DFT results

When HgCd<sub>2</sub>Se<sub>3</sub> (Cm, monoclinic) is calculated with GGA-PBEsol, the atomic volume is 28.4 Å3/atom. When ordered In<sub>0.5</sub>Al<sub>0.5</sub> (Pmmn, orthorhombic) is calculated with PET-OMat-S (machine-learned potential) (remark: doubtful: it relaxed to a cell whose proportions differ from the given one's by over 8%), the atomic volume is 22.9 Å3/atom. When TiNbTa<sub>2</sub>S<sub>8</sub> (Pmm2, orthorhombic) is calculated with HSE06+D3(BJ) (remark: doubtful: the cell isn't fully relaxed), the calculated band gap is 0.00 eV. When TaAg<sub>3</sub>S<sub>3</sub>Se (R3m, rhombohedral) is calculated with GGA-PBEsol, the elastic Debye temperature θ<sub>D</sub> is 178.3 K. When TaRbSI<sub>4</sub> (C2, monoclinic) is calculated with GGA-PBEsol, the mean shortest distance from I to any other atom is 2.767 Å. When GaInTiY (F-43m, cubic) (constrained to the YScInGa lattice) is calculated with LDA, the calculated band gap is 0.00 eV. Measurements on SbAsO4 (P21/m) find a volume of 14.65 Å³/atom (diffraction). When SbAsO<sub>4</sub> (I4<sub>1</sub>/a, tetragonal) is calculated with rev-vdW-DF2, the atomic volume is 12.3 Å3/atom. Experimentally, NbSe2 (R3m) has a volume of 21.62 Å³/atom (diffraction). We ran LDA on 3R-NbSe<sub>2</sub> and found that its atomic volume is 20.4 Å3/atom. When SnMn<sub>4</sub>Mg<sub>4</sub>Si<sub>2</sub>Ge (I4mm, tetragonal) is calculated with GGA-PBEsol, the atomic volume is 16.2 Å3/atom. Experimentally, unstrained MgGeO3 (Pbca) has an optical gap of 5.68 eV (polycrystal, 295 K, diffuse reflectance). We ran DD-RSH-CAM on post-perovskite MgGeO<sub>3</sub> (biaxial ε<sub>∥</sub> = +2%, (010) plane) and found that its calculated band gap is 5.97 eV. When W<sub>3</sub>Te<sub>4</sub> (P6<sub>3</sub>/m, hexagonal) (uniaxial strain ∥ [1-100]: +1.5%) is calculated with r²SCAN, the lowest zone-centre optic mode frequency (negative when imaginary) is 43.33 cm⁻¹. We ran TASK on Mn<sub>2</sub>HgCdTe<sub>4</sub> (P3m1, trigonal) (remark: not the ground state) and found that its max. atomic spin moment m<sub>s</sub> is 4.586 μ_B. We ran r²SCAN on Ag<sub>2</sub>Sc<sub>2</sub>Ba<sub>2</sub>S<sub>4</sub>TeSe (Amm2, orthorhombic) and found that its atomic volume is 25.3 Å3/atom. We ran SevenNet-l3i5 (machine-learned potential) on Rh2In2Sn (P-3m1) (-1.5% biaxial strain in the (0001) plane) and found that its total energy per atom referenced to zero strain is 3.770 meV per atom and its mean in-plane stress σ<sub>∥</sub> (positive = tensile) is -1.994 GPa. We ran r²SCAN on YLiTe<sub>2</sub> (I4<sub>1</sub>/amd, tetragonal) and found that its E<sub>form</sub> is -1.52 eV per atom. We ran GGA-PBEsol on Cd<sub>4</sub>BeSe<sub>5</sub> (I-4, tetragonal) and found that its m<sub>e</sub>* is 0.09 m₀. We ran rMS-RPBEl on NbTa4Mo (P3m1) and found that its atomic volume is 17.4 Å3/atom. We ran rVV10 on Zn2MnI6 (P-31m) and found that its bulk modulus K is 22 GPa. When AlGa<sub>2</sub>In<sub>2</sub>As<sub>5</sub> (I-4m2, tetragonal) is calculated with GGA-PBEsol, the atomic volume is 24.8 Å3/atom. When Ti<sub>5</sub>SiMo<sub>2</sub>Ru<sub>4</sub> (I4/mmm, tetragonal) is calculated with r²SCAN, the E<sub>form</sub> is -0.60 eV per atom. We ran r²SCAN on MoSi2-type AlAu<sub>2</sub> (uniaxial strain ∥ [110]: -0.8%) and found that its lattice constant a is 3.335 Å, its cell length c is 8.823 Å, its crystallographic density D<sub>x</sub> is 14.25 g/cm³, its mean distance to the closest neighbouring atom is 2.719 Å, its distance from aluminum to the closest atom in its first coordination shell is 2.719 Å and its d<sub>max</sub> from Al to its first coordination shell is 3.335 Å. When GaFeSi (F-43m, cubic) (constrained to the FeGaGe lattice) is calculated with HSE (remark: doubtful: the cells may be in different spin or electronic states, so their differences needn't come from the stated change; without LO-TO splitting), the highest Γ-point phonon frequency is 304 cm⁻¹. When rhombohedral perovskite AlBiO<sub>3</sub> is calculated with GGA-PBEsol, the lowest zone-centre optic mode frequency (negative when imaginary) is 81.43 cm⁻¹, the orientationally averaged electronic relative permittivity ε<sub>r</sub>,∞ is 6.206, the zero-frequency electronic refractive index (directional average) is 2.491 and the extraordinary minus ordinary refractive index is -0.062. When Ga<sub>2</sub>CuAuO<sub>4</sub> (P-6m2, hexagonal) is calculated with HSE, the atomic volume is 11.5 Å3/atom.